DFT results

formula; space group; case; method; B0 [GPa]; measured
KLi2BO3; Pmmn; -; r2SCAN; 50; -
SrCu5Ga7; Imm2; -; r2SCAN; 93; -
ordered Mg0.8Hg0.2S; I-4; -; r2SCAN; 59; -
RhPSe; P213; -; r2SCAN; 159; -
Zn2SiSe4; I-4; -; r2SCAN+rVV10; 50; -
V2Sb; Pmmn; -; r2SCAN; 86; -
6H-SrIrO3; C2/c; -; PBEsol; 160; SrIrO3 (Pnma): bulk modulus 187.1 GPa
Ho5Ir3; P6_3/mcm; -; r2SCAN; 93; -
B2 TiCo; Pm-3m; no spin; r2SCAN; 195; TiCo (Pm-3m): bulk modulus 154 GPa
ordered Ta1.5Nb0.5S3; P6_322; -; r2SCAN; 109; -
Ta4Mo3Fe; Pmmm; -; r2SCAN; 227; -
pyrochlore Y2Ti2O7; -; -; PBEsol; 200; bulk modulus 170.7 GPa (single crystal, resonant ultrasound spectroscopy)
Pd2Cu5; C2/c; -; r2SCAN; 168; -
La2Pt4Al3; Cmce; -; r2SCAN; 124; -
NiGaGe; F-43m; -; r2SCAN; 120; -
LuNi5; P6/mmm; -; r2SCAN; 173; -
ScTi2N2; R-3m; -; r2SCAN; 191; -
ordered Mg0.5Zn0.5S; Pmn2_1; -; r2SCAN+rVV10; 70; -
La5As4Se; Immm; -; r2SCAN+rVV10; 73; -
MoNi8; I4/mmm; -; r2SCAN; 235; -
CuGeAsTe; R3m; -; r2SCAN; 63; -
Rh2Se9Cl6; I4_1/a; -; r2SCAN+rVV10; 18; -
Hf4AgZn; P4/mmm; -; r2SCAN; 119; -
SrZn2P2; P-3m1; -; r2SCAN; 70; -